Crystal  Symmetry  Case  Method  Computed band gap [eV]  experiment
GeLi2SSe2  Cmc2_1, #36  start: r²SCAN  GW (G0W0@r2SCAN)  3.48  -
BeCu2SiTe4  I-42m, #121  -  HSE06+D3  0.91  -
F30GeHfMg4Sn4  P1, #1  -  hybrid DFT (HSE06)  4.78  -
Bi2Hf31O88Ti11  P1, #1  -  hybrid DFT (HSE06)  2.03  -
Bi4GeTe4  P-3m1, #164  -  r2SCAN+D4  0.00  -
AlGa2InO6  P2_1/m, #11  -  DFT (r2SCAN)  2.98  -
O5W2  P-1, #2  -  hybrid DFT (HSE06)  0.00  -
Al2Bi2O3Sr3  P-62c, #190  -  r2SCANh  2.10  -
GaHfN5O4TiZn6  Cc, #9  -  hybrid DFT (HSE06)  3.02  -
Bi12HfO20  I23, #197  -  hybrid DFT (HSE06)  3.40  -
KO6SbSr3  R-3c, #167  -  hybrid DFT (HSE06)  4.54  -
Cd2P4SiSn  I-4, #82  -  G0W0 with spin-orbit coupling  1.95  -
AuIn3As2Te2  P-4m2  -  r2SCAN+rVV10  0.00  -
Cd2Cr3IrS8  Pmma, #51  -  hybrid DFT (HSE06)  2.16  -
AlGe2Se  P-3m1  -  G0W0 with spin-orbit coupling  1.07  -
AuCs3I2  P-3m1, #164  -  HSEsol  3.68  -
Ga4N16Sb3TaZn8  P1, #1  -  DFT (r2SCAN)  1.53  -
C2Hf3Pb2  R-3m, #166  -  DFT (r2SCAN)  0.00  -
CsCuAl2Hf4N8  P-3m1  -  DFT (r2SCAN)  0.00  -
S2ScTl  P6_3/mmc, #194  -  hybrid DFT (HSE06)  1.44  band gap = 1.51 eV (optical)
O6SrTa2  R32, #155  -  hybrid DFT (HSE06)  3.63  O6SrTa2 (phase not stated): band gap = 4.4 eV (powder)
Mg9N3PSb2  P4/mmm, #123  -  hybrid DFT (HSE06)  1.69  -
LaSe3Y  Pnma, #62  -  hybrid DFT (HSE06)  2.05  -
Na2HgSiO4  Pc  -  DD-RSH-CAM with spin-orbit coupling  5.02  -
Ba10CuK4Nb15O50  P2/m, #10  -  hybrid DFT (HSE06)  1.82  -
BNa3O3  R-3c, #167  -  hybrid DFT (HSE06)  4.25  -
O4OsRb  Pbcn, #60  -  r2SCAN+rVV10  0.36  -
Gd3NO5Zr  Cmc2_1, #36  -  hybrid DFT (HSE06)  4.47  -
Cu3S2Se2Ta  Cmm2, #35  -  DD-r2SCANH with spin-orbit coupling  2.85  -
Au2K2Te4Ti  C222, #21  -  hybrid DFT (HSE06)  1.27  -
CsF6NaRbTl  F-43m, #216  -  hybrid DFT (HSE06)  5.67  -
Mg2TeSe  P-6m2  -  r2SCAN+rVV10  1.71  -